Simulation summary

Mo2YB6 in P6/mmm, No. 191 by MACE-MPA-0 (machine-learned potential) -> elastic tensor component C44 165.8 GPa, Hill-averaged Poisson ratio 0.212, polycrystalline longitudinal elastic wave velocity vl 8.293 km/s, transverse elastic wave velocity in the polycrystal 5.016 km/s, Debye temperature ΘD from the average sound velocity 773.7 K
MoTiSSe3 in P3m1, No. 156, -0.8% biaxial strain in the (0001) plane by r2SCAN+D3(BJ) -> lowest ω_opt(Γ) (< 0 if imaginary) 25.67 1/cm
Ga3AlSb3As in Pm, No. 6 by GGA-PBEsol -> transverse elastic wave velocity in the polycrystal 2.475 km/s, Debye temperature ΘD from the average sound velocity 272.6 K
YScIn2N4 in R-3m by LAK (remark: doubtful: it includes the strain energy of another functional's geometry) -> formation energy per atom -0.95 eV atom⁻¹
Ag2Ga2TeSe3 in C2 by GGA-PBEsol -> V/N 25.6 Å3/atom
zinc-blende ZnS in F-43m, No. 216, -2% biaxial strain in the (110) plane by r²SCAN -> V/N 19.1 Å3/atom [measured: unstrained ZnS (F-43m): volume 19.84 Å³/atom (diffraction)]
Ti3Pt in Pm-3n, -1% biaxial strain in the (111) plane by PET-OMAD-S (machine-learned potential) (remark: without LO-TO splitting) -> maximum zone-center phonon frequency (no LO-TO splitting) 314 1/cm
Pt4Ni in C2/m, No. 12 by HSE -> calculated energy gap 0.00 eV
SrBaAsI in R3m, No. 160, -0.8% biaxial strain in the (11-20) plane by r²SCAN -> V/N 38.7 Å3/atom
ZrGe (zirconium monogermanide) in P2_1/m, No. 11 by r²SCAN -> V/N 18.8 Å3/atom
Sc6CoNi3Zn2 in I4mm, +0.8% biaxial strain in the (001) plane by optB86b-vdW -> N(E) within ~0.4 eV of EF 0.722 states/eV per atom
PdRuSc2 in P4/mmm, No. 123 by PET-OMat-S (machine-learned potential) -> lowest ω_opt(Γ) (< 0 if imaginary) 119.7 1/cm
Mg4TeSe3 in Pm-3m, -1% biaxial strain in the (111) plane by GGA-PBEsol (remark: without LO-TO splitting) -> maximum zone-center phonon frequency (no LO-TO splitting) 284 1/cm
WZrS3Te in P3m1, No. 156 by DFT-LDA -> formation energy per atom -0.88 eV atom⁻¹
RuPSe in P21/c by MN12-SX -> calculated minimum direct band gap 1.613 eV
EuOCl (europium oxychloride) in R-3m, No. 166 by HSE -> V/N 22.2 Å3/atom [measured: EuOCl (P4/nmm): volume 17.54 Å³/atom (diffraction)]
PbZn2O4 in Fd-3m, No. 227 by GGA-PBEsol -> polycrystalline longitudinal elastic wave velocity vl 5.051 km/s, transverse elastic wave velocity in the polycrystal 2.181 km/s, Debye temperature ΘD from the average sound velocity 319.2 K
AlNaAsH in P6_3mc, No. 186, +2% uniaxial strain along [11-20] by WC -> energy difference ΔE with respect to the unstrained lattice 1.832 meV per atom, applied uniaxial stress (σ > 0 for tension) 1.643 GPa
AlGaSTe2 in Cc, No. 9 by DFT-LDA -> electron effective mass 0.33 m₀
HgZn6S6Se in R3m, No. 160 by DFT-LDA -> orientationally averaged effective hole mass (harmonic average) 0.361 m₀
Pt2Ir2Sr4CN3 in Fmmm, No. 69 by MACE-MPA-0 (machine-learned potential) (remark: doubtful: the cell and its end members may not have kept one structure) -> mixing energy relative to Sr2IrPtN2 and Sr2IrPtC2 in the Pmmm structure -35.75 meV per atom
Cd3PbSe3Te in Pmm2, No. 25 by r²SCAN -> lowest ω_opt(Γ) (< 0 if imaginary) 22.01 1/cm, average ε∞ 6.802, static refractive index n(0) averaged over directions 2.608
Zn3PbSSe3 in P3m1, No. 156 by MN15-L -> electron effective mass 0.84 m₀
Ti2CaSrN4 in P4mm, No. 99 by GGA-PBEsol -> formation energy per atom -1.53 eV atom⁻¹
AgAlTe2 (silver aluminum telluride) in P-4m2, No. 115 by GGA-PBEsol -> Debye temperature ΘD from the average sound velocity 188.0 K
MgNi2O3 in C2/m by GGA-PBEsol -> bulk modulus K 198 GPa
CuAlS2 (copper aluminum disulfide) in P-4m2, No. 115 by r²SCAN -> formation energy per atom -0.98 eV atom⁻¹
AgPdTi6 in Pm-3, No. 200 by r²SCAN -> bulk modulus K 137 GPa
NbTa5C4 in P4/m, No. 83, at 6 GPa by BEEF-vdW -> V/N 11.9 Å3/atom
SiO2 (silica) in C222_1, No. 20, +1.5% uniaxial strain along [001] by r²SCAN -> lowest ω_opt(Γ) (< 0 if imaginary) 43.56 1/cm, average ε∞ 2.135, static refractive index n(0) averaged over directions 1.461 [measured: unstrained SiO2 (amorphous): electronic permittivity 2.1; unstrained SiO2 (low-temperature quartz, P3121): refractive index 1.547 (at 589 nm, mean index)]
Al3P2As in I-4m2, No. 119, +1% biaxial strain in the (110) plane by GGA-PBEsol -> calculated minimum direct band gap 1.727 eV
HgZnS2 in Pmn2_1, No. 31 by GGA-PBEsol -> electron effective mass 0.08 m₀